First-principles data

Formula, Space group, System, Method, Remark, Result, expt.
ordered Cs0.2Rb0.8Cl, Immm, -, TASK, -, electron band mass 0.47 m_0, -
ringwoodite (magnesium orthosilicate), -, uniaxially strained by -3% along [111], PBEsol, -, "softest optical mode frequency at q = 0 (negative if unstable) 201.3 1/cm; average κ_L at 300 K 35.42 W/m·K; basal-plane (⊥ c) lattice thermal conductivity at T = 300 K 34.74 W/m·K; c-axis component of the lattice thermal conductivity tensor at 300 K 36.80 W/m·K; isotopically pure lattice thermal conductivity κ_pure at 300 K, averaged over x, y and z 36.56 W/m·K", "unstrained Mg2SiO4 (forsterite, Pnma): thermal conductivity = 5.06 W/(m K) (293 K), thermal conductivity = 5.13 W/(m K) (295 K), thermal conductivity = 5.03 W/(m K) (293 K)"
Sn3Ge8Pb, P3m1, "(11-20)-plane biaxial strain: -2.25%, cell clamped out of plane", r2SCAN, without LO-TO splitting, maximum zone-center phonon frequency (no LO-TO splitting) 280 1/cm, -
GaInLi2Se4, I-42m, -, r2SCAN, -, volume 24.5 A^3/atom, -
AgMgCl3, R-3, -, HSE06, -, computed band gap 4.42 eV, -
InZnBa2, P4/mmm, -, mBEEF, -, density of states within about 0.2 eV of the Fermi energy 0.748 states/eV per atom; Fermi-surface average of v_F 3.818 10⁵ m/s, -
Ba3P2O8, R-3m, +6.75% shear strain between [1-100] and [11-20], r2SCAN, without LO-TO splitting, maximum zone-center phonon frequency (no LO-TO splitting) 1047 1/cm, "unstrained Ba3P2O8 (R-3m): highest zone-centre phonon = 1043 cm⁻¹ (powder, Raman)"
Li3YP2, P-3m1, -, mBEEF, -, reciprocal of the direction-averaged inverse hole effective mass 0.351 m_0, -
Au2NiMo, P4mm, -, r2SCAN, -, ΔH_f 0.09 eV atom⁻¹, -
TiVCN, I41md, -, SevenNet-l3i5 (machine-learned potential), -, Hill shear modulus 123.2 GPa; aggregate Young's modulus Y (VRH) 319.1 GPa; C11 524.8 GPa; C12 133.3 GPa; C13 141.9 GPa; C33 457.0 GPa, -
Ga2In3P3As2, Imm2, ε_biax = +2% in the (001) plane, r2SCAN+D4, -, volume 24.7 A^3/atom, -
GaLiSi2O6, C222, -, MACE-MPA-0+D3(BJ) (machine-learned potential), -, volume 13.6 A^3/atom, "GaLiSi2O6 (P21/c): volume = 10.04 Å³/atom (150 K, diffraction)"